## ZnBe2CdS4 in P3m1
PBEsol results
volume: 17.9 Å³/atom

## Cu3IrSc4 in P4/mmm
MACE-MPA-0 (machine-learned potential) results
volume: 17.2 Å³/atom

## In5RhHf in P4/mmm, at a pressure of 0.5 GPa
MACE-MPA-0 (machine-learned potential) results
volume: 22.0 Å³/atom

## Sn2Pb4ZnMgSe4S4 in Pm
PBEsol results
volume: 24.5 Å³/atom

## beta-lithium orthotantalate, uniaxial [001] strain of +1%
MACE-MPA-0 (machine-learned potential) results
volume: 9.7 Å³/atom
experiment: unstrained Li3TaO4 (C2/c): volume = 9.43 Å³/atom (293 K, diffraction)

## platinum(II) sulfide (PtS) in F-43m
LDA results
volume: 18.8 Å³/atom
experiment: PtS (P42/mmc): volume = 18.36 Å³/atom (diffraction)

## MgVO3 in R-3, spins ferromagnetic
HSE06 results
volume: 9.9 Å³/atom
experiment: MgVO3 (Cmmm): volume = 13.88 Å³/atom (diffraction)

## CrGeAl2 in I4/mmm
r2SCAN results
volume: 15.0 Å³/atom